Computed values

r²SCAN+rVV10 with HSE06 band edges predicts that Co(0001) on ZrO2(001) (tetragonal zirconia structure) has a φBn of 1.31 eV.

r²SCAN+rVV10 predicts that NbIr3(111) [Pm-3m] deposited on HfS2(0001) [P-3m1] (remark: this method failed a lab check: work of separation) has a W_sep of 1.36 J m⁻².

r²SCAN+rVV10 predicts that NiSi(111) [Pnma] deposited on WC(10-10) [P-6m2] has a W_sep of 3.71 J m⁻², a shortest interfacial contact distance of 1.84 angstrom and a Φ(NiSi) − Φ(WC) of -0.957 eV.

r²SCAN+rVV10 with HSE06 band edges gives Ba2Bi2O5(100) [P21/c] on Cu2CdSiS4(010) [Pmn21] a hole barrier from Ba2Bi2O5 into Cu2CdSiS4 of -0.560 eV and an electron barrier from Cu2CdSiS4 into Ba2Bi2O5 of -0.189 eV.

r²SCAN+rVV10 with HSE06 band edges predicts that a PtGe2(010) [Pnnm]/Pb2ZrTiO6(110) [I4mm] [perovskite (100)] Schottky contact (remark: this method failed a lab check: a barrier's change between two metals on one substrate) has a φBp of 2.89 eV.

r²SCAN+rVV10 gives TiN(001) in contact with Si-terminated Ti3SiC2(0001) (312 MAX structure) a W_sep of 1.89 J m⁻², a work of adhesion Wad (at most 2γ_metal) of 1.89 J m⁻², a θc of 86.4 deg and an interfacial distance of 2.59 angstrom.

r²SCAN+rVV10 with HSE06 band edges predicts that a RuO2(101) [P42/mnm]/InGaN2(110) [Pmc21] [wurtzite (10-10)] Schottky contact (remark: this method failed a lab check: a barrier's change between two metals on one substrate) has a φBn of 0.689 eV and a φBp of 0.906 eV.

r²SCAN+rVV10 predicts that R-3m Sb(0001) on Fm-3m Cu(111), fit 2 has a W_sep of 1.37 J m⁻², a shortest interfacial contact distance of 2.47 angstrom and a Φ(Sb) − Φ(Cu) of -0.551 eV.

r²SCAN+rVV10 with HSE06 band edges gives F-43m CuI(111)A on P-3m1 CaCd2As2(0001) a hole barrier from CuI into CaCd2As2 of -0.284 eV and an electron barrier from CaCd2As2 into CuI of 1.37 eV.

r²SCAN+rVV10 gives KNbO3(010) [Amm2] deposited on SrTiO3(100) [Pm-3m], fit 3 a W_sep of 1.07 J m⁻², a shortest interfacial contact distance of 2.01 angstrom and an interface dipole potential step ΔV of -0.864 eV.

r²SCAN+rVV10 gives ZrPtGe(001) [Pnma] deposited on Au(110) [Fm-3m], fit 3 a W_sep of 2.80 J m⁻², a shortest interfacial contact distance of 2.48 angstrom and a Φ(ZrPtGe) − Φ(Au) of -0.539 eV.

r²SCAN+rVV10 with HSE06 band edges predicts that Al2O3(0001) [R-3c] on PbI2(0001) [P63mc] [4H polytype] has a hole barrier from Al2O3 into PbI2 of 0.755 eV and an electron barrier from PbI2 into Al2O3 of 6.75 eV.

r²SCAN+rVV10 with HSE06 band edges gives a MoO2(100) [P42/mnm]/CdCN2(01-12) [R-3m] Schottky contact, fit 2 (remark: this method failed a lab check: a barrier's change between two metals on one substrate) a φBn of 2.94 eV and a φBp of 0.662 eV.

r²SCAN+rVV10 gives P-3m1 MgBr2(0001) on R-3m NaYS2(10-14), fit 4 a W_sep of 0.202 J m⁻², a shortest interfacial contact distance of 3.39 angstrom and an interface dipole potential step ΔV of -0.232 eV.

r2SCAN predicts that Pt2Si on SiGe(001) has a specific interface energy γi of 0.377 J m⁻².

r²SCAN+rVV10 with HSE06 band edges gives Cu(111) in contact with MgO(110) (rock salt structure) a φBn of 3.02 eV.

In the lab, KHf2(PO4)3 (R-3c) shows a density of 4.4 g/cm³ (single crystal, directly measured density). r2SCAN predicts that NASICON-type KHf2(PO4)3 has a crystallographic density Dx of 4.30 g/cm³, a decomposition energy ΔEd (compound minus competing phases) of -47 meV atom⁻¹ and a crystal binding energy relative to isolated atoms of 6.21 eV/atom.

r²SCAN+rVV10 predicts that Fm-3m VH2(111) on Pnma TiSi(110) has a W_sep of 2.21 J m⁻², a shortest interfacial contact distance of 1.80 angstrom and a Φ(VH2) − Φ(TiSi) of 0.435 eV.

HSE06 with spin–orbit coupling predicts that In0.5625Al0.4375As0.375Sb0.625/AlAs0.0625Sb0.9375 on GaSb(001) has an electron barrier from In0.5625Al0.4375As0.375Sb0.625 into AlAs0.0625Sb0.9375 of 0.492 eV, a hole barrier from In0.5625Al0.4375As0.375Sb0.625 into AlAs0.0625Sb0.9375 of 0.145 eV, a calculated Eg(In0.5625Al0.4375As0.375Sb0.625) of 0.865 eV and a calculated Eg(AlAs0.0625Sb0.9375) of 1.50 eV.

r²SCAN+rVV10 predicts that Fm-3m InTe(110) on Ia-3d Y3Al5O12(110) has a shortest interfacial contact distance of 2.09 angstrom.

r²SCAN+rVV10 predicts that ZnS(110) [F-43m] deposited on Dy2O3(110) [Ia-3] has a W_sep of 1.48 J m⁻², a shortest interfacial contact distance of 1.94 angstrom and an interface dipole potential step ΔV of 2.62 eV.

r²SCAN+rVV10 predicts that Fm-3m Au(111) on P-3m1 La2O3(0001) (remark: this method failed a lab check: work of separation) has a W_sep of 0.803 J m⁻².

r²SCAN+rVV10 predicts that HfB2(10-11) [P6/mmm] deposited on Cu(111) [Fm-3m], fit 3 has a W_sep of 3.49 J m⁻², a shortest interfacial contact distance of 2.11 angstrom and a Φ(HfB2) − Φ(Cu) of -0.560 eV.

r²SCAN+rVV10 predicts that Pnma SnS(100) on P-3m1 CaMg2Bi2(10-11) has a W_sep of 0.492 J m⁻², a shortest interfacial contact distance of 2.56 angstrom and an interface dipole potential step ΔV of 0.165 eV.

Measurements on CuAlO2 (P63/mmc) find a volume of 9.99 Å³/atom (diffraction). r2SCAN gives 2H-copper aluminum dioxide a V/N of 9.9 Å3/atom.

r²SCAN+rVV10 with HSE06 band edges gives a V(100) contact to ML WSi2N4 (remark: this method failed a lab check: a barrier's change between two contacts, against spectra) a φBn of 0.225 eV and a φBp of 2.47 eV.

r²SCAN+rVV10 gives Al(110) [Fm-3m] deposited on In2Se3(10-10) [P61] (remark: this method failed a lab check: work of separation) a W_sep of 0.976 J m⁻².

r²SCAN+rVV10 gives BN(0001) [P63/mmc] deposited on Bi2O2Te(112) [I4/mmm] a W_sep of 0.329 J m⁻², a shortest interfacial contact distance of 3.26 angstrom and an interface dipole potential step ΔV of -0.396 eV.

r²SCAN+rVV10 predicts that Fm-3m ThN(111) on C2/c Nb2O5(001) (remark: this method failed a lab check: work of separation) has a W_sep of 2.93 J m⁻².

r²SCAN+rVV10 gives Cu2O(111) [Pn-3m] deposited on MgAl2Se4(0001) [R-3m] a W_sep of 0.593 J m⁻², a shortest interfacial contact distance of 1.84 angstrom and an interface dipole potential step ΔV of 0.848 eV.

r²SCAN+rVV10 predicts that K2HgO2(001) [I4/mmm] deposited on CuAlSe2(110) [I-42d] has a W_sep of 0.199 J m⁻², a shortest interfacial contact distance of 3.06 angstrom and an interface dipole potential step ΔV of -1.04 eV.

r²SCAN+rVV10 predicts that W2C(010) [Pbcn] deposited on Ta2O5(110) [C2/c] has a shortest interfacial contact distance of 2.00 angstrom and an interface dipole potential step ΔV of 1.11 eV.